Crystal  Space group  Case  Functional  Remark  Result  experiment
SiPS  Pnma  temperature: 300  hybrid DFT (HSE06)  -  highest principal lattice thermal conductivity at 300 K from the Peierls–Boltzmann equation with the HSE06 hybrid functional 44.46 W/m-K; direction-averaged LTC in the isotopically pure limit at 300 K (phonon BTE at the HSE06 level) 20.62 W/m-K; four-phonon scattering rate normalized to the total rate for heat-carrying phonons at 300 K (BTE at the HSE06 level) 7.8 %; Λ$_{50}$ at 300 K (phonon BTE, HSE06) 58.4 nm; lattice thermal conductivity κ$_{a}$ at 300 K (Boltzmann transport, HSE06 hybrid functional) 9.67 W/m-K; b-axis lattice thermal conductivity at 300 K (HSE06, phonon BTE) 44.46 W/m-K  -
BeB2O4  R-3  temperature: 300  hybrid DFT (HSE06)  -  highest principal lattice thermal conductivity at 300 K from the Peierls–Boltzmann equation with the HSE06 hybrid functional 132.98 W/m-K; direction-averaged LTC in the isotopically pure limit at 300 K (phonon BTE at the HSE06 level) 101.90 W/m-K; four-phonon scattering rate normalized to the total rate for heat-carrying phonons at 300 K (BTE at the HSE06 level) 2.0 %; Λ$_{50}$ at 300 K (phonon BTE, HSE06) 309.8 nm; lattice thermal conductivity κ$_{a}$ at 300 K (Boltzmann transport, HSE06 hybrid functional) 83.62 W/m-K; b-axis lattice thermal conductivity at 300 K (HSE06, phonon BTE) 83.62 W/m-K  -
Sn$_{2}$GeRuS$_{4}$  P1  temperature: 300  hybrid DFT (HSE06)  -  highest principal lattice thermal conductivity at 300 K from the Peierls–Boltzmann equation with the HSE06 hybrid functional 11.00 W/m-K; direction-averaged LTC in the isotopically pure limit at 300 K (phonon BTE at the HSE06 level) 10.29 W/m-K; four-phonon scattering rate normalized to the total rate for heat-carrying phonons at 300 K (BTE at the HSE06 level) 3.0 %; Λ$_{50}$ at 300 K (phonon BTE, HSE06) 139.6 nm; lattice thermal conductivity κ$_{a}$ at 300 K (Boltzmann transport, HSE06 hybrid functional) 10.94 W/m-K; b-axis lattice thermal conductivity at 300 K (HSE06, phonon BTE) 8.97 W/m-K  -
CuPbTlSiO$_{4}$  P2$_{1}$  -  hybrid DFT (HSE06)  -  highest principal lattice thermal conductivity at 300 K from the Peierls–Boltzmann equation with the HSE06 hybrid functional 0.58 W/m-K  -
PdPtS2  P42/m  -  hybrid DFT (HSE06)  -  highest principal lattice thermal conductivity at 300 K from the Peierls–Boltzmann equation with the HSE06 hybrid functional 32.17 W/m-K  -
YBO3  R-3c  temperature: 300  hybrid DFT (HSE06)  -  highest principal lattice thermal conductivity at 300 K from the Peierls–Boltzmann equation with the HSE06 hybrid functional 8.13 W/m-K; direction-averaged LTC in the isotopically pure limit at 300 K (phonon BTE at the HSE06 level) 8.11 W/m-K; four-phonon scattering rate normalized to the total rate for heat-carrying phonons at 300 K (BTE at the HSE06 level) 7.0 %; Λ$_{50}$ at 300 K (phonon BTE, HSE06) 22.0 nm; lattice thermal conductivity κ$_{a}$ at 300 K (Boltzmann transport, HSE06 hybrid functional) 8.13 W/m-K; b-axis lattice thermal conductivity at 300 K (HSE06, phonon BTE) 8.13 W/m-K  -
ordered Ga$_{0.25}$Al$_{0.75}$P  P3m1  temperature: 300, grain: 20  hybrid DFT (HSE06)  -  highest principal lattice thermal conductivity at 300 K from the Peierls–Boltzmann equation with the HSE06 hybrid functional 64.78 W/m-K; direction-averaged LTC in the isotopically pure limit at 300 K (phonon BTE at the HSE06 level) 56.83 W/m-K; four-phonon scattering rate normalized to the total rate for heat-carrying phonons at 300 K (BTE at the HSE06 level) 7.1 %; Λ$_{50}$ at 300 K (phonon BTE, HSE06) 300.0 nm; lattice thermal conductivity κ$_{a}$ at 300 K (Boltzmann transport, HSE06 hybrid functional) 64.78 W/m-K; b-axis lattice thermal conductivity at 300 K (HSE06, phonon BTE) 64.78 W/m-K  -
Be$_{10}$Mn$_{4}$MgAs$_{10}$  C2/m  temperature: 300  hybrid DFT (HSE06)  without scattering by spins  highest principal lattice thermal conductivity at 300 K from the Peierls–Boltzmann equation with the HSE06 hybrid functional 3.68 W/m-K; direction-averaged LTC in the isotopically pure limit at 300 K (phonon BTE at the HSE06 level) 3.35 W/m-K; lattice thermal conductivity κ$_{a}$ at 300 K (Boltzmann transport, HSE06 hybrid functional) 3.68 W/m-K; b-axis lattice thermal conductivity at 300 K (HSE06, phonon BTE) 3.50 W/m-K; phonon thermal conductivity along c at 300 K from Boltzmann transport calculations with the HSE06 hybrid functional 2.86 W/m-K  -
Pd$_{3}$NiO$_{4}$  Pnnm  temperature: 300  hybrid DFT (HSE06)  without scattering by spins  highest principal lattice thermal conductivity at 300 K from the Peierls–Boltzmann equation with the HSE06 hybrid functional 59.81 W/m-K; direction-averaged LTC in the isotopically pure limit at 300 K (phonon BTE at the HSE06 level) 58.34 W/m-K; lattice thermal conductivity κ$_{a}$ at 300 K (Boltzmann transport, HSE06 hybrid functional) 49.65 W/m-K; b-axis lattice thermal conductivity at 300 K (HSE06, phonon BTE) 51.25 W/m-K; phonon thermal conductivity along c at 300 K from Boltzmann transport calculations with the HSE06 hybrid functional 59.81 W/m-K  -
Ga$_{2}$GeO$_{5}$  P2/m  -  hybrid DFT (HSE06)  -  highest principal lattice thermal conductivity at 300 K from the Peierls–Boltzmann equation with the HSE06 hybrid functional 21.85 W/m-K  -
MgGeTeO$_{6}$  P4$_{2}$nm  temperature: 300  hybrid DFT (HSE06)  -  highest principal lattice thermal conductivity at 300 K from the Peierls–Boltzmann equation with the HSE06 hybrid functional 27.07 W/m-K; direction-averaged LTC in the isotopically pure limit at 300 K (phonon BTE at the HSE06 level) 24.52 W/m-K; four-phonon scattering rate normalized to the total rate for heat-carrying phonons at 300 K (BTE at the HSE06 level) 2.2 %; Λ$_{50}$ at 300 K (phonon BTE, HSE06) 94.0 nm; lattice thermal conductivity κ$_{a}$ at 300 K (Boltzmann transport, HSE06 hybrid functional) 22.06 W/m-K; b-axis lattice thermal conductivity at 300 K (HSE06, phonon BTE) 22.06 W/m-K  -
ordered In$_{0.2}$Ga$_{0.8}$N  I-4  temperature: 300  hybrid DFT (HSE06)  -  highest principal lattice thermal conductivity at 300 K from the Peierls–Boltzmann equation with the HSE06 hybrid functional 84.52 W/m-K; direction-averaged LTC in the isotopically pure limit at 300 K (phonon BTE at the HSE06 level) 93.60 W/m-K; four-phonon scattering rate normalized to the total rate for heat-carrying phonons at 300 K (BTE at the HSE06 level) 3.7 %; Λ$_{50}$ at 300 K (phonon BTE, HSE06) 321.6 nm; lattice thermal conductivity κ$_{a}$ at 300 K (Boltzmann transport, HSE06 hybrid functional) 84.52 W/m-K; b-axis lattice thermal conductivity at 300 K (HSE06, phonon BTE) 84.52 W/m-K  In0.2Ga0.8N (alloy, P63mc): thermal conductivity 4.7 W/(m K) (film, doped, 125 nm, along c, 295 K, time-domain thermoreflectance)